Crystal, Symmetry, System, Functional, Remark, Result, experiment
ZrTi₃S₈, R3̄m, P = 6 GPa, DFT-PBEsol, -, V/N 18 Å³ per atom, -
Rh₂Cu₃, R3̄m, -, DFT-PBEsol, -, magnetization M 0.3 μB per atom, -
Mn₃Al₂Sn, P3̄m1, -, DFT-HSE06, doubtful: it relaxed to a cell whose proportions differ from the given one's by over 8%, V/N 18 Å³ per atom, -
Zr2Ta2SiGe, Imma, -, HISS, -, calculated electronic band gap 0.0 eV, -
TiV₂Ga₃, Cmmm, -, DFT-r2SCAN, without LO-TO splitting, highest Γ-point phonon frequency 317 cm⁻¹, -
LaTiN₂, P4/mmm, -, TM, -, V/N 14 Å³ per atom, -
Mg₂CdBN₃, P6₃/mmc, at the lattice parameters of Mg₂ZnBN₃, DFT-HSE06, -, calculated smallest direct gap 0.498 eV, -
InAl₂BN₄, P4̄2m, "ε_[001] = +3.6%, uniaxial", DFT-r2SCAN, -, V/N 10 Å³ per atom, -
Zr2NbN, P63/mmc, -, PET-OMAD-S (machine-learned potential), without LO-TO splitting, highest Γ-point phonon frequency 514 cm⁻¹, -
KCaBiI₆, P312, -, DD-PBE0, -, calculated electronic band gap 4.3 eV, -
Pt₅Ag, P4/mmm, -, HSE12, -, DOS near EF (about ±0.2 eV) 0.759 states/eV per atom, -
ilmenite-type ZnTiO3, R-3, -1.2% biaxial strain in the (0001) plane, rigid-ion Morse (force field), -, V/N 10 Å³ per atom, -
CaO4, P2/m, -, r2SCAN+D3(BJ), without LO-TO splitting, highest Γ-point phonon frequency 1443 cm⁻¹, -
chalcopyrite CuInTe₂, -, -, SCAN+rVV10, doubtful: it includes the strain energy of another functional's geometry, heat of formation -0.3 eV per atom, formation enthalpy = -107.1 kJ/mol
RbNaZn₂Sb₂, P3̄m1, -, GAM, -, softest optical mode frequency at q = 0 (negative if unstable) 43.10 cm⁻¹, -
BaAu2GaGe, I-4m2, -, LDA (VWN), -, DOS near EF (about ±0.2 eV) 0.459 states/eV per atom, -
NbSi5C6, P3m1, -, PBEsol+SOC, -, DOS near EF (about ±0.4 eV) 0.202 states/eV per atom, -
WH, P63/mmc, -3% biaxial strain in the (0001) plane, DFT (LDA), -, calculated electronic band gap 0.0 eV, -
BaAl2Si2, P-3m1, -, SCAN+rVV10, doubtful: it includes the strain energy of another functional's geometry, heat of formation -0.3 eV per atom, -
2H-WS2, P63/mmc, -, DD-RSH-CAM, -, calculated electronic band gap 1.6 eV, "band gap = 1.35 eV (indirect, bulk)"
Ca2GaIO6, R3, -, LC-ωPBE, -, calculated electronic band gap 9.9 eV, -
Janus SnSSe, P3m1, "ε_[112̄0] = +2%, uniaxial", PBEsol on HSE06 bands+SOC, -, "300 K electron mobility averaged over x, y and z 98.19 cm² V⁻¹ s⁻¹; μe along the stress axis at 300 K 143.2 cm² V⁻¹ s⁻¹; average electron mobility perpendicular to the stress at 300 K 75.72 cm² V⁻¹ s⁻¹; one-third of the trace of the hole mobility tensor at 300 K 14.88 cm² V⁻¹ s⁻¹; μp (∥ stress, 300 K) 12.12 cm² V⁻¹ s⁻¹; average μh normal to the stress axis at 300 K 16.26 cm² V⁻¹ s⁻¹", -
NbNiPt, C2/c, +1.5% biaxial strain in the (001) plane, DFT-PBEsol, -, softest optical mode frequency at q = 0 (negative if unstable) 87.99 cm⁻¹, -
Cd₃SSe₂, P31m, -, DFT-r2SCAN, -, heat of formation -0.8 eV per atom, -
BaRh₃Ga₂, P6/mmm, -, SOGGA, -, V/N 18 Å³ per atom, -
Pb2ZnSSe2, Imm2, -, HLE16, -, hole conductivity effective mass (directional harmonic mean) 0.970 m_e, -
SrZrPd2, P4/mmm, -, MS0, -, V/N 22 Å³ per atom, -
BaSrNi₂Ru₂Ge₄, C222, -, DFT-r2SCAN, -, V/N 20 Å³ per atom, -
zinc blende GaAs, -, -, DFT-PBEsol, -, isotropic average of the lattice thermal conductivity tensor at 300 K 37.78 W/mK; Tr(κL)/3 at 300 K with zero isotopic mass variance 38.56 W/mK, thermal conductivity = 45 W/(m K) (300 K)
In₅P₄As, I4̄, -, TASK, -, calculated electronic band gap 1.5 eV, -
HfCuNi, I4mm, -, PET-OMat-S (machine-learned potential), without LO-TO splitting, highest Γ-point phonon frequency 208 cm⁻¹, -
BaCrNiAs₂, I4̄m2, -, DFT-PBEsol, -, heat of formation -0.6 eV per atom, -